Crystal & Symmetry & Case & Theory & Volume [Å³/atom] & expt. \\
\hline
orthorhombic SnNiDy & Pnma, #62 & - & PBE & 20.3 & volume = 20.26 Å³/atom (diffraction) \\
oP10-chromium tetraboride & - & - & PET-OMat-S (machine-learned potential) & 7.4 & CrB4 (Immm): volume = 7.45 Å³/atom (diffraction) \\
Sr2BiTaO6 & P4/mmm & - & PBE & 15.7 & - \\
murdochite-type MnMg$_{6}$O$_{8}$ & - & - & MACE-MPA-0 (machine-learned potential) & 10.3 & - \\
Pb2TiSnO6 & Pmm2 & +0.75% biaxial strain in the (001) plane & LDA & 12.8 & - \\
CrB-type vanadium monoboride & - & - & r2SCAN+rVV10 & 9.0 & volume = 9.43 Å³/atom (diffraction) \\
rhombohedral TiCrSiN & R3m, #160 & ε$_{biax}$ = -1% in the (0001) plane & PBEsol & 11.2 & - \\
RuNiAl3 & I4mm & - & PBE & 13.4 & - \\
cubic PbGe & F$\bar{4}$3m, #216 & -0.8% axial strain in the [111] direction & PBEsol & 31.2 & - \\
Co4HfZrSi4 & C2/m & - & MACE-MPA-0 (machine-learned potential) & 13.5 & - \\
rhombohedral Ge$_{4}$SnSeTe$_{4}$ & R3m, #160 & - & LDA & 26.0 & - \\
tetragonal GaZn$_{4}$Ni$_{5}$ & P4/m, #83 & -1.2% axial strain in the [001] direction & PBE & 12.2 & - \\
orthorhombic RuNiCo$_{2}$Si$_{8}$ & Pmm2, #25 & - & PBE & 13.5 & - \\
tetragonal Zr$_{2}$SrCaO$_{6}$ & P4/mmm, #123 & - & MACE-MPA-0+D3(BJ) (machine-learned potential) & 14.4 & - \\
hcp Ni & P63/mmc & -1.5% biaxial strain in the (0001) plane & PET-OMat-S (machine-learned potential) & 10.6 & unstrained Ni (Fm-3m): volume = 10.94 Å³/atom (diffraction) \\
Ru2CoNiSi8 & P2/m & - & r2SCAN & 13.8 & - \\